Computed values

Q: What does hybrid DFT (HSE06) give for VZr5C6 (space group #12) (same cell size and shape as HfZr5C6)?
A: The theoretical VBM–CBM gap is 0.00 eV.

Q: What does rev-vdW-DF2 give for ReMoSe4 (space group #35)?
A: The mean atomic volume is 20.7 Å³/atom.

Q: What does DFT (PBEsol) give for CoPd2Zn (space group #99) (+1.5% (001) biaxial strain, out-of-plane dimension fixed)?
A: The element-resolved orbital moment for the most magnetic element is 0.093 μB, the strain energy is 6.410 meV/atom and the average of the two in-plane principal stresses (tension taken as positive) is 5.230 GPa.

Q: What does DFT-LDA give for SnGeSe2 (space group #6)?
A: The electron effective mass is 0.31 m0.

Q: What does SevenNet-l3i5 (machine-learned potential) give for ZrNH (space group #129)?
A: The mean atomic volume is 11.9 Å³/atom.

Q: What does rMS-RPBEl give for AuAsTe (space group #15) (remark: doubtful: it includes the strain energy of another functional's geometry)?
A: The heat of formation is -0.09 eV/atom.

Q: What does HSE06+D3(BJ) give for TaWS2Se2 (space group #6)?
A: The density of states N(E) averaged over approximately EF ± 0.4 eV is 0.228 states/eV per atom.

Q: What does DFT (PBEsol) give for TaNbV2C3 (space group #160)?
A: The density of states N(E) averaged over approximately EF ± 0.2 eV is 0.533 states/eV per atom.

Task: estimate the r2SCAN+rVV10 result for Hf2Sn3S4Se6 (space group #156) ((0001) biaxial strain, ε = -0.75%).
Answer: hole conductivity effective mass (directional harmonic mean) 0.289 m0

Task: estimate the DFT (PBEsol) result for Sc3Ga2Al2N7 (space group #160).
Answer: electron effective mass 0.38 m0

Q: What does MS0 give for Co2C (space group #162)?
A: The density of states N(E) averaged over approximately EF ± 0.2 eV is 0.915 states/eV per atom.

Task: estimate the DFT (r2SCAN) result for GeO2 (space group #12).
Answer: theoretical lowest direct bandgap 3.067 eV
In experiments on GeO2 (rutile, P42/mnm), the band gap is 4.68 eV (10 K, optical absorption).

Task: estimate the HSE06+D3 result for C2Cl3N (space group #36) (under 3 GPa).
Answer: mean atomic volume 18.0 Å³/atom

Task: estimate the DFT (r2SCAN) result for Zr2AgAuCd4 (space group Amm2).
Answer: density 9.598 g/cc, avg. NN distance rNN 2.897 Å, unit cell dimension a 4.584 Å, unit-cell edge length b 7.000 Å, unit-cell parameter c 10.10 Å and average distance from the Cd site to its 11 nearest neighbors 3.029 Å

Task: estimate the DFT (r2SCAN) result for Al7PAs2Sb4 (space group #160) (under 2 GPa).
Answer: hole conductivity effective mass (directional harmonic mean) 0.296 m0

Q: What does hybrid DFT (HSE06) give for BiNbO4 (space group Cmc21) (+1% uniaxial strain along [100])?
A: The theoretical lowest direct bandgap is 3.977 eV, the strain energy is 1.149 meV/atom and the applied uniaxial stress (σ > 0 for tension) is 2.886 GPa.
In the lab, unstrained BiNbO4 (P-1) shows a band gap of 3.36 eV (powder, diffuse reflectance).

Q: What does DFT (r2SCAN) give for In3Sc2P5 (space group #166)?
A: The density is 4.862 g/cc, the avg. NN distance rNN is 2.710 Å, the unit cell dimension a is 3.854 Å, the unit-cell parameter c is 46.93 Å and the average distance from the Sc site to its 6 nearest neighbors is 2.696 Å.

Q: What does MACE-MPA-0 (machine-learned potential) give for Fe9Al2Ga (space group #12) (chemically ordered, C2/m)?
A: The Voigt–Reuss–Hill shear modulus is 67.13 GPa, the E_VRH is 178.1 GPa, the maximum phonon frequency at Γ (simulation cell) is 344.5 cm⁻¹, the energy relative to the ordered Immm structure is -0.717 meV/atom, the polycrystalline Poisson's ratio ν (Hill average) is 0.327 and the polycrystalline longitudinal sound velocity is 6.044 km/s.

Task: estimate the LDA (VWN) result for ZrCo5 (space group #65).
Answer: magnetic moment per atom 0.86 Bohr magnetons per atom

Task: estimate the DFT (PBEsol) result for VAu2 (space group #191) (same cell size and shape as NbAu2) (remark: doubtful: a missing or small moment may come from starting with too little spin, or none).
Answer: magnetic moment per atom 0.00 Bohr magnetons per atom

Q: What does hybrid DFT (HSE06) give for Fe2P2O7 (space group #12) (under uniaxial strain of -0.5% in the [010] direction)?
A: The mean atomic volume is 11.0 Å³/atom.
Experimentally, unstrained Fe2P2O7 (P21/c) has a volume of 11.11 Å³/atom (298 K, diffraction).

Q: What does DFT (PBEsol) give for In2Fe2SbTe3 (space group #44)?
A: The theoretical VBM–CBM gap is 0.00 eV.

Q: What does DFT (PBEsol) give for Ba2Ag2Bi2Se3S3 (space group Pm)?
A: The heat of formation is -0.89 eV/atom.

Task: estimate the LDA+SOC result for MnFe2Si (space group Fm-3m) (-1.5% biaxial strain in the (001) plane).
Answer: density of states N(E) averaged over approximately EF ± 0.2 eV 0.950 states/eV per atom, largest on-site spin moment 2.312 μB and magnitude of the largest atomic orbital magnetic moment 0.011 μB